DFT results

We ran LDA+U on Ta$_2$CaSrO$_6$ (space group Imm2, #44) and found that its density of states within about 0.2 eV of the Fermi energy is 0.272 states/eV per atom. When TiNbCN (space group P4/mmm) is calculated with rev-vdW-DF2, the B$_0$ is 298 GPa. When HfWO4 (space group Pc) (-0.5% biaxial strain in the (001) plane) is calculated with MACE-MPA-0 (machine-learned potential), the V/N is 12 Å³ per atom. When PtNi$_3$Si$_4$ (space group Pm, #6) (+1.2% uniaxial strain along [001]) is calculated with PBEsol, the density of states within about 0.2 eV of the Fermi energy is 0.296 states/eV per atom, the strain energy E$_s$ is 0.956 meV per atom and the uniaxial normal stress (compression negative) is 1.859 GPa. We ran r2SCAN on NbFePb$_2$O$_6$ (space group P4/mmm, #123) and found that its density of states within about 0.2 eV of the Fermi energy is 0.117 states/eV per atom, its degree of spin polarisation around E$_F$ is -61.93 % and its largest local magnetic moment (spin contribution) is 4.073 μB. As measured, PbFe0.5Nb0.5O3 (alloy, rhombohedral perovskite, R3) has an ordered moment of 0.8 μB (polycrystal, for Fe, 77 K, neutron diffraction). When BN (boron nitride) (space group Fmm2, #42) is calculated with r2SCAN (remark: doubtful: it includes the strain energy of another functional's geometry), the ΔE relative to R3m is 1.27 meV per atom. We ran PBEsol on Ru$_2$GeSi (space group P2$_1$, #4) (+1.6% uniaxial strain along [001], other dimensions held) and found that its strain energy E$_s$ is 2.868 meV per atom and its uniaxial normal stress (compression negative) is 4.359 GPa. We ran PBE on Be15Tm6Fe8 (space group Fm-3m) and found that its formation enthalpy is -0.1 eV per atom. We ran PBE on β-copper(I) chloride (-0.8% uniaxial strain along [1-100]) and found that its m$_e$* is 0.22 m₀. As measured, unstrained CuCl (F-43m) has an electron mass of 0.5 m_e (quoted handbook value). We ran revPBE+D3(BJ) on Sn$_4$S$_3$SeTe$_4$ (space group P3m1, #156) (+1.8% shear strain between [11-20] and [1-100]) and found that its theoretical electronic band gap is 0.0 eV. When Ga$_4$Sb$_3$Bi (space group P$\bar{4}$3m, #215) (+2.4% biaxial strain in the (001) plane) is calculated with PBEsol, the density of states within about 0.2 eV of the Fermi energy is 0.034 states/eV per atom. We ran GFN1-xTB (tight binding) on MoNbS$_3$Se (space group P3m1, #156) (+1.2% biaxial strain in the (0001) plane) and found that its V/N is 18 Å³ per atom. We ran MACE-MPA-0 (machine-learned potential) on PtRuW$_6$ (space group P4/mmm, #123) (remark: without LO-TO splitting) and found that its highest Γ-point phonon frequency is 120 cm^-1. When Ta$_2$O$_5$ (tantala) (space group I4/mmm, #139) (at 4 GPa) is calculated with WC, the theoretical electronic band gap is 1.7 eV. As measured, Ta2O5 (phase not stated) at ambient pressure has a band gap of 4.2 eV (300 K). When AuInO (space group Cmme, #67) (at 6 GPa) is calculated with PBEsol, the density of states within about 0.2 eV of the Fermi energy is 0.119 states/eV per atom. When WMoO5 (space group I4mm) is calculated with r2SCAN, the formation enthalpy is -2.0 eV per atom. We ran PBEsol on GaAlAs$_2$ (space group P$\bar{4}$m2, #115) (-0.8% biaxial strain in the (001) plane) and found that its relative change in the (001) interplanar spacing is 0.767 %. We ran LDA on ScIn$_5$N$_6$ (space group Cm, #8) and found that its hole effective mass m$_h$* harmonically averaged over directions is 0.266 m₀. We ran PBEsol on PdPt$_3$Ge$_2$Si$_2$ (space group Pm, #6) and found that its density is 12.01 g cm⁻³, its ⟨d$_{NN}$⟩ is 2.462 Å, its a is 5.684 Å, its lattice constant b is 3.613 Å, its lattice parameter c is 6.014 Å and its β (conventional cell) is 90.10 deg. We ran LDA on TiSiO$_4$ (titanium orthosilicate) (space group P$\bar{3}$m1, #164) (at 6 GPa) and found that its hole effective mass m$_h$* harmonically averaged over directions is 1.043 m₀. We ran PBE on Al$_{13}$Co$_2$Ge (space group Amm2, #38) and found that its density of states within about 0.4 eV of the Fermi energy is 0.490 states/eV per atom. When GaB$_4$N$_3$Sb$_2$ (space group R3m, #160) is calculated with PBEsol, the V/N is 12 Å³ per atom. We ran SevenNet-0 (machine-learned potential) on BaSi$_2$ (barium disilicide) (space group P6/mmm, #191) (at 2 GPa) (remark: without LO-TO splitting) and found that its highest Γ-point phonon frequency is 264 cm^-1. In the lab, BaSi2 (orthorhombic, Pnma) shows a highest zone-centre phonon of 486 cm⁻¹ (film, Raman microscopy). When a freestanding sheet of CdTeMoO$_6$ (+1% biaxial strain in its plane) is calculated with LDA, the CBM depth below vacuum is 4.9 eV. We ran HSE06@PBE on a freestanding sheet of Sn$_3$CdO$_4$ (+1% uniaxial strain in its plane, at right angles to a shortest lattice vector) and found that its theoretical electronic band gap is 2.6 eV. When full-Heusler InCo$_2$Fe is calculated with r2SCAN (remark: doubtful), the density of states within about 0.2 eV of the Fermi energy is 0.527 states/eV per atom and the degree of spin polarisation around E$_F$ is -36.45 %. When NbTaO$_5$ (space group Pm, #6) is calculated with PBE0, the theoretical electronic band gap is 3.8 eV. We ran PET-OMat-S (machine-learned potential) on InCrV2O8 (space group C2/m) (-3% biaxial strain in the (001) plane) and found that its strain energy E$_s$ is 13.40 meV per atom and its mean in-plane stress σ$_∥$ (positive = tensile) is -5.380 GPa. When In$_2$PAs (space group I$\bar{4}$2d, #122) (+0.5% uniaxial strain along [001]) is calculated with HSE06, the theoretical electronic band gap is 0.6 eV. We ran PBE on Nb$_3$TaS$_4$Se$_4$ (space group P3m1, #156) (remark: doubtful: it includes the strain energy of another functional's geometry) and found that its formation enthalpy is -0.9 eV per atom. We ran r2SCAN on TaGeC$_2$ (space group P3m1, #156) (P3m1 order with 12% unlike pairs) and found that its V/N is 13 Å³ per atom. We ran PBE on LaSi2 (space group P6/mmm) and found that its formation enthalpy is -0.6 eV per atom. When LaSi2 (I41/amd) is measured, the formation enthalpy is -44.4 kcal/mol, or -0.642 eV/atom (298 K).